orthorhombic Y₂NiZn₃ (Pmm2) by r2SCAN → volume 19.3 Å³/atom
tetragonal TiIr₄In₃ (I4/mmm) by MACE-MPA-0 (machine-learned potential) → volume 16.6 Å³/atom
trigonal In₃AsSb₂ (P-3m1), P3m1 ordering, 17% unlike pairs by r2SCAN (remark: doubtful: a label or description may not fit the structure that was computed) → volume 26.5 Å³/atom
hexagonal Mg₂RhAl (P6₃/mmc) by HISS → volume 17.4 Å³/atom
monoclinic NbMo₄PtAl₂ (Pm) by r2SCAN → volume 15.5 Å³/atom
tetragonal Sn₂GePb (I-42d), [001] axis strained uniaxially by +0.75% by PBEsol → volume 32.8 Å³/atom
rhombohedral BaPd₂Ga (R-3m), -0.5% biaxial strain parallel to (0001) by PBEsol → volume 22.9 Å³/atom
orthorhombic Co₅CuTi₆ (Cmmm) by EAM (force field) → volume 14.3 Å³/atom
Nb7Ru (Im-3m), +4.5% uniaxial strain along [001] by r2SCAN → volume 17.6 Å³/atom
hexagonal CaAg₂ (P6/mmm) by PBEsol → volume 22.5 Å³/atom; vs expt.: CaAg2 (Imma): volume = 23.05 Å³/atom (diffraction)
monoclinic Y₄In₂O (P2₁/m), +1% biaxial strain parallel to (001) by PBEsol → volume 25.7 Å³/atom
monoclinic Y₄Hf₃Si₃O₁₈ (Cm) by r2SCAN → volume 12.0 Å³/atom
orthorhombic Ba₄AgAuO₆ (Cmcm) by r2SCAN → volume 18.3 Å³/atom; vs expt.: volume = 18.22 Å³/atom (diffraction)
orthorhombic W₃MoSi₈ (Cmmm), +1.2% biaxial strain parallel to (010) by PBEsol → volume 13.6 Å³/atom
GaAlPAs (Pmm2), -2% biaxial strain in the (001) plane by MS2 → volume 21.3 Å³/atom
In5C3P (P63mc) by SevenNet-0 (machine-learned potential) → volume 18.6 Å³/atom
La2PdPtAu2Al4 (Amm2) by r2SCAN → volume 20.4 Å³/atom
orthorhombic Fr₃RbCu₄ (Pmmm) by r2SCAN → volume 40.0 Å³/atom
trigonal Sr₂CoZnO₂Se₂ (P3m1) by PBEsol → volume 19.7 Å³/atom
orthorhombic carbon disulphide (CS₂) (Cmce) by r2SCAN+D3(BJ) → volume 25.7 Å³/atom
rhombohedral Nb₅Ga₂C₃ (R-3m) by SG4 → volume 13.5 Å³/atom
rhombohedral GeBi₂Te₄ (R-3m), [11-20] axis strained uniaxially by -2.4% by LDA → volume 30.7 Å³/atom; vs expt.: unstrained GeBi2Te4 (R-3m): volume = 29.61 Å³/atom (diffraction)
rhombohedral TiPt₂S₆ (R-3), at 3 GPa by HSE06+D3 → volume 17.8 Å³/atom
Ta6PtAl (Pm-3) by MACE-MPA-0 (machine-learned potential) → volume 17.1 Å³/atom
hexagonal Sc₃BiN₂ (P6₃/mmc) by PET-OMat-S (machine-learned potential) → volume 15.7 Å³/atom
rhombohedral ZnAl₄As₄S (R3m) by r2SCAN → volume 22.3 Å³/atom
C12H10Cl2HgN2O4 (P-1), at 1.5 GPa by r2SCAN+D3(BJ)-ATM → volume 10.3 Å³/atom; vs expt.: C12H10Cl2HgN2O4 (P-1) at ambient pressure: volume = 11.63 Å³/atom (298 K, diffraction)
triclinic C₁₈H₄Cl₄N₄S₄ (P-1), at 2 GPa by rVV10 → volume 12.3 Å³/atom; vs expt.: C18H4Cl4N4S4 (P-1) at ambient pressure: volume = 13.47 Å³/atom (93 K, diffraction)
tetragonal Ba₂Pd₄AuP₃ (P-4m2) by optPBE-vdW → volume 20.7 Å³/atom
triclinic CsB₃S₅ (P1), [100] axis strained uniaxially by -1.5% by r2SCAN → volume 23.7 Å³/atom
Ba2SBr2 (R-3m) by BEEF-vdW → volume 40.4 Å³/atom
monoclinic In₄GaP₂As₃ (Cm) by r2SCAN → volume 26.1 Å³/atom